{"compound": "ZrSnSiO6", "space_group": "Cccm, No. 66", "method": "r²SCAN+rVV10", "volume [A^3/atom]": 11.2}
{"compound": "GeIr2O5", "space_group": "P2_1/c, No. 14", "method": "r2SCAN", "volume [A^3/atom]": 10.5}
{"compound": "CrIr2", "space_group": "Cmcm, No. 63", "method": "r2SCAN", "volume [A^3/atom]": 13.7}
{"compound": "Cu3MgSi4O12", "space_group": "P-1, No. 2", "method": "r²SCAN+U", "volume [A^3/atom]": 10.8}
{"compound": "nickel sulfate", "space_group": "Cmcm, No. 63", "method": "r²SCAN+U", "volume [A^3/atom]": 10.7, "expt.": "volume 10.68 Å³/atom (diffraction)"}
{"compound": "ZnGa2SiS6", "space_group": "C2", "method": "r²SCAN+rVV10", "volume [A^3/atom]": 21.1}
{"compound": "ordered Rb0.5Li0.5O", "space_group": "C2/m, No. 12", "method": "r2SCAN", "volume [A^3/atom]": 14.2}
{"compound": "CuTi2SbO6", "space_group": "P-1, No. 2", "method": "r²SCAN+rVV10", "volume [A^3/atom]": 13.0}
{"compound": "PrZn3WN5", "space_group": "P1, No. 1", "method": "r2SCAN", "volume [A^3/atom]": 13.9}
{"compound": "TaFeAl2", "space_group": "Cm", "method": "r2SCAN", "volume [A^3/atom]": 14.5}
{"compound": "Ga7C", "space_group": "P-1, No. 2", "method": "r2SCAN", "volume [A^3/atom]": 18.6}
{"compound": "BaY2TiO6", "space_group": "Cmc21", "method": "r2SCAN", "volume [A^3/atom]": 15.6}
{"compound": "Mn2Ir", "space_group": "P-1, No. 2", "method": "r2SCAN", "volume [A^3/atom]": 13.9}
{"compound": "K4Sr4PtTi3Ru4O24", "space_group": "P-43m, No. 215", "method": "r2SCAN", "volume [A^3/atom]": 12.0}
{"compound": "Si2Bi2Se", "space_group": "Cm, No. 8", "method": "r²SCAN+rVV10", "volume [A^3/atom]": 28.8}
{"compound": "Mn3FeRe3F21", "space_group": "Cc, No. 9", "method": "r²SCAN+U", "volume [A^3/atom]": 13.7}